Simulation summary

DFT (PBE) gives TiSnO₃ (Imma, #74) (remark: without LO-TO splitting) a highest Γ-point phonon frequency of 744 cm^-1. In experiments on TiSnO3 (R-3), the highest zone-centre phonon is 706 cm⁻¹ (powder, 300 K, Raman).

MACE-MPA-0 (machine-learned potential) gives Sc₅InN₆ (P-3m1, #164) (remark: without LO-TO splitting) a highest Γ-point phonon frequency of 616 cm^-1.

r2SCAN meta-GGA predicts that Ge3Si (C2/m) (remark: without LO-TO splitting) has a highest Γ-point phonon frequency of 458 cm^-1.

r2SCAN meta-GGA predicts that GaAl7P8 (Pm) (+2% uniaxial strain along [010], other dimensions held) (remark: without LO-TO splitting) has a highest Γ-point phonon frequency of 428 cm^-1.